formula & space group & case & experiment & functional & result \\
\hline
MgCd3Zn2S6 & P3m1 & (11-20) in-plane biaxial strain of -2% & - & PET-MAD-S 1.6 (machine-learned potential) & volume per atom 22.6 A^3/atom \\
OsBi6O12 & R-3 & - & - & OFR2 & calculated bandgap 0.00 eV \\
AlSn2TaO6 & Fm-3m & at the lattice parameters of ScSn2TaO6 & - & HSE06+BSE & optical reflectance for 589 nm light 23.17 %; RI at 589 nm 2.856 \\
Co3PtPd3Al & C2/c & - & - & PBEsol & volume per atom 13.1 A^3/atom \\
bcc Mo & - & (111) in-plane biaxial strain of -1.5% & - & r²SCAN-L & density of states within about 0.2 eV of the Fermi energy 0.614 states/eV per atom; Fermi velocity averaged over the Fermi surface 7.936 10⁵ m/s; total energy per atom referenced to zero strain 9.920 meV per atom; avg. in-plane stress (+ = tension) -6.334 GPa \\
Pt7Pd2 & P-31m & - & - & optB88-vdW & density of states within about 0.2 eV of the Fermi energy 1.875 states/eV per atom \\
Hf8FeCoZn2 & I4/mmm & - & - & r2SCAN & calculated bandgap 0.00 eV \\
C14H18Cu2Cl4N2 & C2/m & on the lattice of C14H18Au2Cl4N2 & - & optB88-vdW & calculated smallest direct gap 0.303 eV \\
YTaO4 & P2_1 & - & YTaO4 (P2/c): volume 12.22 Å³/atom (diffraction) & PBEsol & volume per atom 11.7 A^3/atom \\
Zn5SeTe4 & I-4m2 & - & - & PBEsol & volume per atom 26.8 A^3/atom \\
MgAl2PbO6 & R3 & at the lattice parameters of MgAl2GeO6 & - & r2SCAN & C33 380.9 GPa; C44 135.2 GPa; Voigt-Reuss-Hill Poisson ratio ν_VRH 0.296; longitudinal wave velocity of the polycrystalline aggregate 8.113 km/s; aggregate shear-wave velocity V_S 4.367 km/s; elastic Debye temperature θ_D 697.4 K \\
ScAlCl6 & - & free-standing 2D crystal, under an in-plane biaxial strain of +1.5% & - & PBEsol & conduction-band effective mass 1.62 m_0 \\
CO2 & Pbcn & - & - & rVV10 & ΔE (vs. Pa-3 phase) 12.72 meV per atom \\
Al6GaP4As3 & R3m & (0001) in-plane biaxial strain of -1.6% & - & HSE06 & volume per atom 20.9 A^3/atom \\
C8H14O6Te2 & P-1 & - & - & LDA & conduction-band effective mass 1.71 m_0 \\
Rb3Na6SbAs2O12 & I222 & - & - & HSE06 & formation energy per atom -1.73 eV per atom \\